compound & symmetry & case & functional & theoretical E_gap [eV] & observed \\
\hline
Tl2VF4 & I4/mmm & - & PBEsol & 0.00 & - \\
Ge4TeS3Se4 & P1 & - & PBEsol+D3(BJ) & 0.81 & - \\
CaNbO3 & R3c & (11-20) surface, 8.3 Å film & HSE06 & 0.00 & - \\
ZnCdSSe & Pmn2_1 & (100)-oriented surface, 6.1-Å-thick slab & PBEsol & 2.09 & Cd0.5Zn0.5S0.5Se0.5 (wurtzite, P63mc): band gap 2.45 eV (film, 300 K, optical transmission) \\
Sc2Y2La & - & (101) slab, ~12 Å thick, indexed on the ordered crystal's axes, outermost Sc replaced by Lu & HSE06 & 0.00 & - \\
TaTiAlO6 & P4_2nm & - & HSE06 & 3.70 & - \\
RhRu3 & Imm2 & (100)-oriented surface, 4.0-Å-thick slab & HSEsol & 0.00 & - \\
In5Cl3I2 & C2/m & (100)-oriented surface, 6.3-Å-thick slab & HSE06 & 2.57 & - \\
Au2CaSi2 & I4/mmm & (100)-oriented surface, 6.5-Å-thick slab & HSE06 & 0.00 & - \\
LaPt4CuGa2 & R-3m & - & r2SCAN & 0.00 & - \\
SnGa2Au2Sr & - & (11-20) slab, approx. thickness 9 Å, Cd instead of the outermost Au & HSE06 & 0.00 & - \\
CuPd2Sc3 & P4/mmm & (110)-oriented surface, 4.6-Å-thick slab & HSE06 & 0.00 & - \\
RuYSb2 & P4/nmm & (101)-oriented surface, 11.8-Å-thick slab & HSE06 & 0.00 & - \\
Sc3Cu2 & P4/mmm & (101) surface, 12.6 Å film & PBEsol & 0.00 & - \\
AlGa2Mg3 & - & (010) slab, thickness ≈ 7 Å, indexed as {001} in the underlying tetragonal cell, In substituted for the outermost Mg & HSE12+SOC & 0.00 & - \\
GaAl2P3 & C2221 & (110) surface, 10.4 Å film & mBEEF & 1.22 & - \\
SnTiHfS6 & Cm & - & HISS & 1.66 & - \\
Au2YMg & P4/mmm & - & HSE12s & 0.00 & - \\
InRh5Ta4 & P4/mmm & (110)-oriented surface, 4.1-Å-thick slab & HSE06 & 0.00 & - \\
Sc2Te3 (scandium(III) telluride) & P2_1/m & (010)-oriented surface, 4.1-Å-thick slab & PBEsol & 1.32 & - \\
La2CuAl6Si4 & R-3m & (10-11) surface, 3.6 Å film & HSEsol & 0.00 & - \\
AuSb & Fm-3m & - & HSE06 & 0.00 & - \\
Mg4Sc3Ag & P4/mmm & (110) surface, 9.8 Å film & PBEsol & 0.00 & - \\
Ta3GeSi5 & - & (001) slab, thickness ≈ 13 Å, indexed as {0001} in the underlying hexagonal cell & WC & 0.00 & - \\